* V1 W1 Zr1 [No. 74], -1% biaxial strain in the (001) plane: rev-vdW-DF2 density of states N(E) averaged over approximately E$_{F}$ ± 0.2 eV 1.117 states/eV per atom, energy difference ΔE with respect to the unstrained lattice 2.208 meV atom⁻¹, direction-averaged in-plane stress σ$_{ip}$ (positive for tension) -2.203 GPa
* Pb2GaNbO6 [P4/mmm]: DFT-PBE (remark: doubtful) electron effective mass 0.40 m_e
* Nb1 O5 V1 [No. 31], -1% uniaxial strain along [010]: DFT-PBE cell volume per atom 13.4 Å^3/atom
* In2 S4 Zn1, two-dimensional crystal, +1.2% biaxial strain in its plane: DFT-PBE mean nearest-neighbour distance 2.450 Å, thickness d from the bottommost to the topmost atom 9.537 Å, shortest Zn–neighbor distance in the first coordination shell 2.301 Å, longest Zn bond length in the first coordination shell 2.301 Å
* Hg2 S4 Se1 Zn3 [No. 160]: DFT-PBE electron effective mass 0.10 m_e
* Co1 Gd3 Ni1 [No. 12]: PBE+U a-axis lattice constant 13.35 Å, cell length b 3.794 Å, c 9.656 Å, lattice parameter β (conventional cell) 108.5 deg [experiment: a = 13.407, b = 3.812, c = 9.535 Å (single crystal, 293 K, single-crystal X-ray diffraction, on the paper's own axes)]
* Cu1 K1 N2 V1 [No. 115], +1% uniaxial strain along [110]: DFT-PBEsol a-axis lattice constant 3.508 Å, c 6.131 Å, ρ 3.998 g/cm³, mean nearest-neighbour distance 2.137 Å, shortest V–neighbor distance in the first coordination shell 1.978 Å, longest V bond length in the first coordination shell 1.978 Å
* Cd1 Te1: PET-OMAD-S (machine-learned potential) cell volume per atom 34.3 Å^3/atom [experiment: volume 34.01 Å³/atom (diffraction)]
* VAl [P-6m2], on the lattice of TiAl: PET-OMat-S (machine-learned potential) (remark: without LO-TO splitting) ω$_{max}$(Γ) 273 cm-1
* Ca2 Mo1 O8 W1 [No. 5], -3.6% uniaxial strain along [010]: optB88-vdW hole effective mass (harmonic mean over directions) 3.247 m_e
* Al1 Ga2 N1 P2 [No. 156]: DFT-PBE formation energy from the elements -0.39 eV atom⁻¹
* Al2 Ba1 Bi2 O12 Pb3 [No. 107]: DFT-r2SCAN formation energy from the elements -1.75 eV atom⁻¹
* ordered W$_{0.5}$Mo$_{0.5}$Te$_{2}$ [No. 164], +0.75% biaxial strain in the (0001) plane: DFT (LDA) calculated minimum direct energy gap 0.819 eV
* Co2 Fe1 Pt1 [No. 225]: DFT-r2SCAN density of states N(E) averaged over approximately E$_{F}$ ± 0.2 eV 0.777 states/eV per atom, avg. Fermi velocity v$_{F}$ 4.291 10⁵ m/s, spin polarisation near the Fermi level -67.73 %, max. atomic spin moment m$_{s}$ 3.064 Bohr magnetons
* Cd3 Mg2 S1 Te4 [No. 8]: DFT (LDA) (remark: doubtful: it includes the strain energy of another functional's geometry) formation energy from the elements -0.58 eV atom⁻¹
* Hg2SeTe [R3m]: DFT-PBEsol lowest zone-centre optic mode frequency (negative when imaginary) 20.44 cm-1
* C2 Ge1 Pb3 [No. 156]: DFT-PBEsol cell volume per atom 21.9 Å^3/atom
* Al6 As3 P1 Sb2 [No. 156]: PET-OMat-S (machine-learned potential) cell volume per atom 25.2 Å^3/atom
* Sb1 Se4 Ta1 [No. 187], -3% biaxial strain in the (0001) plane, other dimensions held: PBE+D3(BJ) mean nearest-neighbour distance 2.677 Å, shortest Se–neighbor distance in the first coordination shell 2.592 Å, longest Se bond length in the first coordination shell 2.761 Å
* Al6 Co1 Ni3 [No. 156], on the lattice of Ru3CoAl6: DFT-PBEsol calculated E$_{g}$ 0.00 eV
* Cr1 Dy1 Na1 O4 [No. 67]: PBE+U (remark: 4f levels left out) calculated band gap on the k-point mesh, which may exceed the true gap (0 if below 0.1 eV) 0.55 eV
* Ba1 Pb1 [No. 63], +1.6% biaxial strain in the (001) plane: rSCAN density of states N(E) averaged over approximately E$_{F}$ ± 0.2 eV 0.375 states/eV per atom
* Mo1 N3 W2 [No. 139], at 2 GPa: DFT-r2SCAN cell volume per atom 10.2 Å^3/atom
* Al5 Cu1 Ni1 [No. 160]: EAM (force field) bulk modulus B 81 GPa